Simulation summary

When Mg2RhAl3 [P6_3/mmc] is calculated with optB86b-vdW, the electronic density of states near the Fermi level (within about 0.4 eV) is 0.386 states/eV per atom.
We ran DFT-PBEsol on Rh3CuAl2 [P4/mmm] and found that its computed energy gap is 0.00 eV.
We ran DFT-HSE06 on wurtzite ZnS [P6_3mc] (pressurized to 6 GPa) and found that its computed energy gap is 3.63 eV. Experiment gives ZnS (2H, P63mc) at ambient pressure a band gap of 3.91 eV (2 K, gap at Gamma).
When AlScIn2N4 [Cmmm] is calculated with DFT-HSE06, the volume per atom is 11.2 Å3/atom.
When Hf2ZrTi3N6 [C2/m] is calculated with DFT-HSE06, the lowest ω_opt(Γ) (< 0 if imaginary) is -96.04 cm-1.
We ran PET-OMat-S (machine-learned potential) on V2NbC2 [C2/c] and found that its lowest ω_opt(Γ) (< 0 if imaginary) is 181.4 cm-1.
When Ti6ZnSb2 [P-62m] is calculated with HISS+SOC, the volume per atom is 17.6 Å3/atom.
We ran SOGGA11 on Ta4C2PS [P-6m2] and found that its volume per atom is 13.9 Å3/atom.
When Ti4CuAlN2 [P-6m2] is calculated with DFT-PBEsol (remark: without LO-TO splitting), the ω_max(Γ) is 613 cm-1.
We ran DFT-r2SCAN on LaRhAs [I4_1md] and found that its a is 4.207 Å, its length of lattice vector c is 14.94 Å, its crystallographic density Dx is 7.955 g/cm³ and its mean nearest-neighbour distance is 2.707 Å. In experiments on it, a = 4.187, c = 14.95 Å (diffraction).
When ScPd5As [P4/mmm] is calculated with SevenNet-l3i5 (machine-learned potential), the volume per atom is 16.5 Å3/atom.
We ran DFT-HSE06 on Sc2Ru4BCSi2 [Amm2] (constrained to the Sc2Co4BCSi2 lattice) (remark: without LO-TO splitting) and found that its ω_max(Γ) is 766 cm-1.
When TiWS3Se [P3m1] is calculated with r2SCAN+D3(BJ), the computed energy gap is 0.00 eV.
When Zn7Se4S2Te [Cm] is calculated with r2SCAN+D3(BJ)-ATM, the volume per atom is 22.3 Å3/atom.
When Sr2Zn [I4/mmm] is calculated with DFT-HSE06 (remark: doubtful), the electronic density of states near the Fermi level (within about 0.2 eV) is 0.869 states/eV per atom and the mean Fermi speed is 3.938 10⁵ m/s.
We ran BEEF-vdW on LaZnN [P4_2/mmc] (constrained to the LaNiN lattice) and found that its computed energy gap is 0.00 eV.
When LaNiGe [P-6m2] is calculated with HISS+SOC, the electronic density of states near the Fermi level (within about 0.2 eV) is 0.529 states/eV per atom and the mean Fermi speed is 5.023 10⁵ m/s.
When anti-Ruddlesden–Popper Ca4As2O [I4/mmm] is calculated with DD-RSH-CAM, the computed energy gap is 2.11 eV.
We ran DFT-r2SCAN on ZrNbGe2O8 [Immm] (at 5 GPa) and found that its computed energy gap is 0.00 eV.
We ran mTASK on Sc2InGaN4 [P3m1] (under uniaxial strain of -0.8% in the [0001] direction) and found that its computed energy gap is 2.32 eV.
We ran DFT-r2SCAN on ZnAgVO4 [I-4] and found that its computed minimum direct energy gap is 2.495 eV.
When Ta2AsP3 [P1] is calculated with DFT-r2SCAN, the GH is 117.0 GPa, the Young's modulus E in the Hill approximation is 283.7 GPa, the maximum phonon frequency at Γ (simulation cell) is 399.8 cm-1, the TaAs2–TaP2 mixing energy (C2/m endmembers as reference) is 11.19 meV atom⁻¹, the isotropic Poisson ratio (VRH) is 0.212 and the longitudinal sound speed in the polycrystalline material is 6.002 km/s.
We ran PBEsol+DMFT on orthorhombic FeTe2 (pressurized to 4.5 GPa) and found that its long-time d-shell moment in the paramagnet (maximum over sites) is 0.024 Bohr magnetons and its largest instantaneous d-electron local moment is 1.540 Bohr magnetons.
We ran SCAN+rVV10 on ReSeS [P2/m] (remark: doubtful: it includes the strain energy of another functional's geometry) and found that its heat of formation is -0.39 eV atom⁻¹.